Crystal	Space group	System	Functional	Remark	Result	measured
Be2Hg4TeSe5	Cm	-	r2SCAN meta-GGA	-	lattice parameter a 7.246 Å; b-axis lattice constant 12.36 Å; unit-cell edge length c 6.844 Å; mass per unit volume 7.276 g/cc; average nearest-neighbor distance ⟨dNN⟩ 2.395 Å; β (conventional cell) 90.72 degrees	-
low-cristobalite GaPO4	-	-	r2SCAN meta-GGA	-	volume per atom 14.0 Å³ per atom	volume = 13.89 Å³/atom (diffraction)
NaCl-type SrO	-	+1% uniaxial strain along [110]	PET-OMAD-S (machine-learned potential)	-	strain energy Es 0.694 meV per atom; uniaxial stress σ (positive in tension) 1.332 GPa	-
PbFCl-type SrFBr	-	-	r2SCAN meta-GGA	-	min. optical phonon freq. at Γ (imag. as negative) 93.01 1/cm; mean κ_lat (T = 300 K) 3.026 W/mK; κL perpendicular to c at 300 K 3.576 W/mK; lattice thermal conductivity parallel to c (300 K) 1.926 W/mK; isotropic average of the lattice thermal conductivity tensor at 300 K in the absence of isotopic disorder 3.045 W/mK	-
Mg2ZnPb3Se3Te3	P31m	-	HSE06 hybrid DFT	-	volume per atom 31.1 Å³ per atom	-
ZnCd2HgSe4	Cm	-	HSE06 hybrid DFT	-	E_form -0.66 eV/atom	-
AgAlTe2	I-42d	+0.8% uniaxial strain along [110]	DFT (PBEsol)	-	volume per atom 29.9 Å³ per atom	unstrained AgAlTe2 (I-42d): volume = 29.31 Å³/atom (diffraction)
NbO	Pm-3m	-	SOGGA11	-	density of states within about 0.2 eV of the Fermi energy 0.352 states/eV per atom	-
Cs2Sr2PBi	P4mm	+1.5% biaxial strain in the (100) plane	r2SCAN meta-GGA	without LO-TO splitting	top zone-centre optical mode 180 1/cm	-
PdNiGe	P4/nmm	-0.75% biaxial strain in the (110) plane	MGGAC	-	theoretical energy band gap 0.00 eV	-
WFeCoSi	F-43m	-	PBEsol+SOC	-	magnetic moment 0.60 μ_B/atom	-
GaAl5SbAs5	P3m1	-	GFN1-xTB (tight binding)	-	volume per atom 22.6 Å³ per atom	-